{"formula": "hexagonal ZrSiC2", "sg": "P6_3mc", "xc": "PBE0@PBE", "theoretical band gap [eV]": 2.21}
{"formula": "GaAl4Sb5", "sg": "R3m", "xc": "DFT (LDA)", "theoretical band gap [eV]": 0.60, "experimental value": "Al0.8Ga0.2Sb (alloy, F-43m): band gap 1.49 eV (300 K, cast ingot, p-type 8.6e17 to 2.8e18 cm-3, optical)"}
{"formula": "rhombohedral GaAlO3", "sg": "R3c", "xc": "DFT-PBE", "theoretical band gap [eV]": 3.50, "experimental value": "GaAlO3 (alloy, R-3c): band gap 6.45 eV (film, XPS energy-loss onset)"}
{"formula": "wurtzite ZnO", "sg": "P63mc", "case": "(10-10) surface, 11.4 Å film", "xc": "PBE0@PBE", "theoretical band gap [eV]": 3.21, "experimental value": "bulk ZnO (P63mc): band gap 3.37 eV (powder, 10 K, photoluminescence)"}
{"formula": "orthorhombic Tl2Ga2STe3", "sg": "Cmcm", "xc": "DFT (LDA)", "theoretical band gap [eV]": 0.43}
{"formula": "tetragonal Nd2CuO4", "sg": "I4/mmm", "xc": "DFT-PBEsol", "theoretical band gap [eV]": 0.00}
{"formula": "matlockite (PbFCl)", "sg": "P4/nmm", "case": "(100) surface, 4.1 Å film", "xc": "HSE06@PBE", "theoretical band gap [eV]": 4.84, "experimental value": "bulk PbFCl (P4/nmm): band gap 5.2 eV (single crystal, reflection spectroscopy)"}
{"formula": "monoclinic SnSi2O6", "sg": "C2", "xc": "HSE06@PBE", "theoretical band gap [eV]": 5.08}
{"formula": "orthorhombic GeSnO4(0 1 0) surface", "sg": "Cmmm", "case": "6.6 Å thin film", "xc": "HSE06@PBE", "theoretical band gap [eV]": 2.85}
{"formula": "monoclinic Bi2Sb2Se3S3", "sg": "Cm", "xc": "PBE0@PBE", "theoretical band gap [eV]": 0.64}
{"formula": "orthorhombic Ta3V2C5(0 0 1) surface", "sg": "Immm", "case": "23.0 Å thin film", "xc": "DFT-PBE", "theoretical band gap [eV]": 0.00}
{"formula": "GaAs(1 1 0) surface", "case": "8.0 Å thin film", "xc": "HSE03", "theoretical band gap [eV]": 1.45, "experimental value": "bulk GaAs (zincblende, F-43m): band gap 1.42 eV (300 K, spectroscopic ellipsometry)"}
{"formula": "trigonal TaNbC(11-20) surface", "sg": "P3m1", "case": "7.8 Å thin film", "xc": "rev-vdW-DF2", "theoretical band gap [eV]": 0.00}
{"formula": "monoclinic Pb2Sn4Se3Te3(1 1 0) surface", "sg": "P2/m", "case": "7.6 Å thin film", "xc": "DFT-PBE", "theoretical band gap [eV]": 0.51}
{"formula": "orthorhombic Na2NiCl4", "sg": "Pbam", "xc": "DFT-PBE", "theoretical band gap [eV]": 1.12}
{"formula": "trigonal CdZnS2(11-20) surface", "sg": "P3m1", "case": "3.9 Å thin film", "xc": "HSE06@PBE", "theoretical band gap [eV]": 3.73}